Calculated properties

Formula & Symmetry & System & Method & Remark & Result & measured \\
\hline
In2Ba2O5 & Ima2 & - & SCAN & doubtful: it includes the strain energy of another functional's geometry & formation energy from the elements -2.37 eV/atom & - \\
CuSiPS & R3m & on the lattice of CuSiAsS & DFT (r2SCAN) & - & strong optical absorption onset E_onset at 10 μm⁻¹ 2.133 eV; R(589 nm) 30.19 %; refractive index at 589 nm 3.369; extinction coefficient at 589 nm 0.464; refractive index at 193 nm 2.097; extinction coefficient at 193 nm 2.111 & - \\
BaSbAsO6 & P-31m & - & AM05 & doubtful & direction-averaged hole mass mh (harmonic mean) 4.200 m0 & - \\
SrIrIn & Pnma & - & MACE-MPA-0 (machine-learned potential) & - & bulk modulus B 64 GPa & - \\
LaInGeN2O2 & P3m1 & - & DFT (r2SCAN) & - & calculated minimum direct energy gap 1.528 eV & - \\
Re3VTe8 & R-3m & - & r2SCAN-L & - & density of states within about 0.4 eV of the Fermi energy 0.772 states/eV per atom & - \\
W7Nb & P4/mmm & uniaxially strained by +3.6% along [110], zero transverse strain & DFT (PBEsol) & - & density of states within about 0.2 eV of the Fermi energy 0.389 states/eV per atom; strain energy 31.32 meV/atom; uniaxial stress (+ tensile, − compressive) 16.79 GPa & - \\
Cr6ZrHfN8 & Fmmm & - & OFR2 & not the ground state & calculated bandgap 0.00 eV & - \\
Fe2BC & P-6m2 & constrained to the Ru2BC lattice & DFT (r2SCAN) & - & calculated bandgap 0.00 eV & - \\
CdCs2SbH & P21/m & constrained to the Cs2CdAsH lattice & DFT (PBEsol) & - & calculated bandgap 1.03 eV & - \\
AlCoRuMo & Pmmm & - & HSEsol & - & net magnetization 0.48 Bohr magnetons per atom & - \\
SnFe3 & P63/mmc & (10-10) in-plane biaxial strain of -0.5% & HSEsol & doubtful & atomic volume 14.1 Å^3/atom & unstrained SnFe3 (P63/mmc): volume = 13.98 Å³/atom (diffraction) \\